Ta3Au (P4/mmm) | MS-PBEl | volume: 17.5 Å3/atom [experiment: Ta3Au (Pm-3n): volume = 17.78 Å³/atom (diffraction)]
Al₄CN₂O (I-42m), at 6 GPa | PET-OMAD-S (machine-learned potential) | volume: 10.5 Å3/atom
zinc tin diphosphide (P-4m2), -2% biaxial strain in the (001) plane | MS2 | volume: 22.0 Å3/atom
beta-beryllia, +1.5% uniaxial strain along [100] | Tersoff (force field) | volume: 8.0 Å3/atom [experiment: unstrained BeO (P42/mnm): volume = 6.97 Å³/atom (diffraction)]
Mg₄LaGa₃ intermetallic (P4/mmm) | mBEEF | volume: 22.2 Å3/atom
NiRhCo₈ intermetallic (P4/m) | BLYP | volume: 11.8 Å3/atom
zinc mercury selenide ZnHgSe₂ (Cmmm) | DFT (PBEsol) | volume: 26.8 Å3/atom
SnHg3S4 (P-43m) | rSCAN | volume: 27.9 Å3/atom
CsRbPb2Br6 (Pmn21) | DFT (PBEsol) | volume: 35.7 Å3/atom
Nb₄C₂SnS (P-6m2) | DFT (LDA) | volume: 14.3 Å3/atom
HfAl₂Mn₃ intermetallic (P4/mmm) | HISS | volume: 17.1 Å3/atom
Ga2AlBN4 (R3m) | DFT (LDA) | volume: 9.6 Å3/atom
RuCuZn₂ intermetallic (Fm-3m) | DFT (LDA) | volume: 12.2 Å3/atom
gallium aluminum arsenide GaAlAs₂ (Cm) | SevenNet-0 (machine-learned potential) | volume: 23.7 Å3/atom
InGaPAs (P3m1), -1.6% biaxial strain in the (10-10) plane | GFN1-xTB (tight binding) | volume: 24.0 Å3/atom
lead silicide PbSi₃ (C2/m) | DFT (r2SCAN) | volume: 24.3 Å3/atom
MoIr intermetallic (P4/mmm) | DFT (PBEsol) | volume: 14.5 Å3/atom [experiment: MoIr (Pmma): volume = 14.64 Å³/atom (diffraction)]
sodium copper aluminum oxide NaCuAl₂O₄ (R-3m), 2 + 2 superlattice | DFT (PBEsol) | volume: 9.3 Å3/atom
In₅N₄P (R3m), -2.25% uniaxial strain along [0001] | GFN1-xTB (tight binding) | volume: 18.9 Å3/atom
PtRh2Zn (Cmmm) | DFT (r2SCAN) | volume: 14.0 Å3/atom
Mg₃Pd₄Zn₂ intermetallic (P-3m1) | DFT (r2SCAN) | volume: 15.2 Å3/atom
Ga₂ZnSiP₄ (I-42m) | DFT (LDA) | volume: 19.2 Å3/atom
Zr2S4Br3Cl (P1) | rVV10 | volume: 25.9 Å3/atom
AlB₇N₈ (P3m1), -0.5% biaxial strain in the (0001) plane | DFT (PBEsol) | volume: 6.4 Å3/atom
Ba2CoIr3As4 (C222) | PET-OMat-S (machine-learned potential) | volume: 21.5 Å3/atom
SrLaZnIn intermetallic (F-43m) | AM05 | volume: 29.2 Å3/atom
HfNi₅Al₄ intermetallic (P4/mmm) | r²SCAN+rVV10 | volume: 12.4 Å3/atom
LaSb₂O₄I (P4/mmm) | DFT (PBEsol) | volume: 17.9 Å3/atom
W₃Ta₈Mo intermetallic (Immm) | SG4 | volume: 16.9 Å3/atom
BaPd2Sn2 (C2/m), +1.6% uniaxial strain along [100] | MACE-MPA-0 (machine-learned potential) | volume: 26.4 Å3/atom
ScZrRh₂ intermetallic (Fm-3m) | PET-OMAD-S (machine-learned potential) | volume: 16.7 Å3/atom
C15 Co₂Zr, -0.8% uniaxial strain along [001] | EAM (force field) | volume: 13.8 Å3/atom [experiment: unstrained Co2Zr (Fd-3m): volume = 13.89 Å³/atom (diffraction)]